Simulation summary

Task: estimate the PBEsol, Reuss's bound at 300 K result for CaHg3 (No. 221).
Answer: Reuss bulk modulus at 300 K by PBEsol 40 GPa

Q: What does PBEsol, Reuss's bound at 300 K give for NaPdIn4 (No. 51)?
A: The Reuss bulk modulus at 300 K by PBEsol is 44.1 GPa.

Q: What does PBEsol, Reuss's bound at 300 K give for Sr7Ag3 (No. 186)?
A: The Reuss bulk modulus at 300 K by PBEsol is 19.2 GPa.

Experiment gives Mo3Sb7 (Im-3m) a bulk modulus of 117 GPa (300 K, resonant ultrasound spectroscopy).
Task: estimate the PBEsol, Reuss's bound at 300 K result for Ir3Ge7-type Mo3Sb7.
Answer: Reuss bulk modulus at 300 K by PBEsol 117.4 GPa

Q: What does PBEsol, Reuss's bound at 300 K give for ThRu2SiC (No. 63)?
A: The Reuss bulk modulus at 300 K by PBEsol is 203 GPa.

Q: What does PBEsol, Reuss's bound at 300 K give for PrInSn2 (No. 123)?
A: The Reuss bulk modulus at 300 K by PBEsol is 59.4 GPa.

Task: estimate the PBEsol, Reuss's bound at 300 K result for K3Cu3P2 (No. 166).
Answer: Reuss bulk modulus at 300 K by PBEsol 26.2 GPa

Q: What does PBEsol, Reuss's bound at 300 K give for SmPaC2 (No. 166)?
A: The Reuss bulk modulus at 300 K by PBEsol is 146 GPa.

Task: estimate the PBEsol, Reuss's bound at 300 K result for KW2O6 (No. 225).
Answer: Reuss bulk modulus at 300 K by PBEsol 228 GPa

Task: estimate the PBEsol, Reuss's bound at 300 K result for Mg2Ir5BeB2 (P4/mbm).
Answer: Reuss bulk modulus at 300 K by PBEsol 231.4 GPa

Q: What does PBEsol, Reuss's bound at 300 K give for LaB2C2 (No. 127)?
A: The Reuss bulk modulus at 300 K by PBEsol is 152.6 GPa.

Q: What does PBEsol, Reuss's bound at 300 K give for HfOsP (No. 189)?
A: The Reuss bulk modulus at 300 K by PBEsol is 247 GPa.